Simulation summary

Task: estimate the GGA-PBEsol result for TiMoTaC3 in C2/m.
Answer: calculated VBM–CBM gap 0.00 eV

Task: estimate the GGA-PBEsol result for half-Heusler ErPdBi.
Answer: mass density 10.93 g/cm3, average nearest-neighbor distance 2.877 Å, cell length a 6.644 Å and average of the 4 shortest interatomic distances from the Bi site 2.877 Å
As measured, ErPdBi (F-43m) has a = 6.595 Å (300 K, powder X-ray diffraction).

Task: estimate the LDA result for Nb₃SnS₅Se₃ in P3m1 (P = 2 GPa).
Answer: density of states within about 0.4 eV of the Fermi energy 0.500 states/eV per atom

Q: What does MACE-MPA-0 (machine-learned potential) give for Hf3VNi4 in P4/mmm?
A: The incompressibility is 142 GPa.